Computed values

formula & symmetry & system & method & result & expt. \\
\hline
Sc2Zr2OSe6 & C2/m & - & r2SCAN+rVV10 & formation energy per atom -1.98 eV atom⁻¹ & - \\
barium tritelluride (BaTe$_3$) & P-42$_1$m & temperature: 300 & r2SCAN+rVV10 & proportion of heat-carrying phonon scattering due to four-phonon interactions in an r2SCAN BTE calculation at 300 K 9 %; phonon mean-free-path at a normalised accumulated thermal conductivity of 0.5 at 300 K (Peierls–Boltzmann equation, r²SCAN) 8.1 nm & - \\
PdSiSe & Pca21 & - & r²SCAN & average volume per atom 17.9 Å³/atom & - \\
Zr$_6$PtCd & Pm-3 & - & r²SCAN & magnetization M 0.00 Bohr magnetons per atom & - \\
Cs$_2$LiAlF$_6$ & P-3m1 & - & the Bethe-Salpeter equation for an X-ray absorption spectrum (on r2SCAN's bands) & BSE-calculated cross-section σ at the first peak of the lithium K-edge NEXAFS spectrum 8.600 Mb & - \\
cadmium titanate (CdTiO$_3$) & Pna2$_1$ & - & r²SCAN & volumetric mass density 6.27 g/cm^3; signed distance to the hull of all other phases (positive above) 26 meV/atom; cohesive energy 5.38 eV atom⁻¹ & CdTiO3 (perovskite type, Pnma): density = 6.33 g/cm³ (X-ray cell volume) \\
ThRhIn5 & P4/mmm & - & r2SCAN+rVV10 & magnetization M 0.00 Bohr magnetons per atom & - \\
BaSn2Bi & Cmcm & - & r²SCAN & magnetization M 0.00 Bohr magnetons per atom & - \\
LiCa$_2$IrN$_2$ & Pmmm & - & r²SCAN & volumetric mass density 5.19 g/cm^3; signed distance to the hull of all other phases (positive above) 5 meV/atom; cohesive energy 4.50 eV atom⁻¹; DOS at the Fermi level 0.12 per eV per atom & - \\
SiPCl & R3m & - & r2SCAN+rVV10 & volumetric mass density 2.32 g/cm^3; signed distance to the hull of all other phases (positive above) 18 meV/atom; cohesive energy 3.93 eV atom⁻¹ & - \\
MgBe$_2$Cl$_6$ & C2 & - & r2SCAN+rVV10 & average volume per atom 21.0 Å³/atom & - \\
titanium phosphide (TiP) & P6$_3$/mmc & - & PBEsol & ρ$_{ph}$(300 K) along the most conductive axis 21.95 μΩ·cm; ratio of the resistivity along the least conductive direction to that along the most conductive 1.23; phonon-limited electrical resistivity at 77 K from the Ziman formula 1.75 μΩ·cm; phonon-limited (1/ρ)(dρ/dT) at T = 300 K 0.42 % per K; Drude transport lifetime τ$_{tr}$ at T = 300 K 25.5 fs; unscreened plasma energy ħω_p calculated with the PBEsol functional 2.86 eV & - \\
NiNb2S5 & Cmcm & - & r2SCAN+rVV10, from the Fermi surface & ⟨ħω_p⟩ 0.80 eV & - \\
cubic barium fluoride & - & - & r2SCAN, of the electrons alone, at long wavelengths & linear birefringence 0.000; n 1.511 & refractive index = 1.49 (at 325 nm) \\
Pd2BiTe & P-6m2 & - & r2SCAN+rVV10 & formation energy per atom -0.36 eV atom⁻¹ & - \\
SrUON$_2$ & Imma & - & r²SCAN & average volume per atom 15.2 Å³/atom & - \\
BaPt$_2$Sb$_2$ & P4/nmm & - & r²SCAN & volumetric mass density 10.52 g/cm^3; signed distance to the hull of all other phases (positive above) -26 meV/atom; cohesive energy 4.59 eV atom⁻¹; DOS at the Fermi level 0.55 per eV per atom & - \\
CsCl-type PdBe & - & - & PBEsol with the coupling to phonons & linear specific heat coefficient 4.14 mJ/(mol K²) & - \\
Ca$_3$GeBr$_2$ & Immm & - & r2SCAN+rVV10 & static relative permittivity 18.6 & - \\
CaPdCd2 & Cmcm & - & PBEsol & logarithmic average phonon frequency ω$_{log}$ 10.2 meV; twice the first moment of the Eliashberg function α²F(ω) 55 meV² & - \\
epsilon-gallium selenide & - & - & HSE06 & formation energy per atom -0.70 eV atom⁻¹ & formation enthalpy = -159 kJ/mol, or -0.824 eV/atom (298 K) \\
Ni3GaTe2 & P63/mmc & - & r2SCAN+rVV10 & formation energy per atom -0.31 eV atom⁻¹ & - \\
Ca3CoScO6 & R-3c & - & r²SCAN & magnetization M 0.00 Bohr magnetons per atom & - \\
RhIn3 & P42/mnm & - & r²SCAN & current spin polarization (I$_{maj}$ − I$_{min}$)/(I$_{maj}$ + I$_{min}$) 0.0 %; lowest plasma frequency ω$_p$ along any direction 2.44 eV; maximum directional plasma frequency ω$_p$,max 2.92 eV; ρλ figure of merit 41.1 10⁻¹⁶ Ω m²; ρλ along the best axis 32.6 10⁻¹⁶ Ω m²; ρλ along the worst axis 47.4 10⁻¹⁶ Ω m² & - \\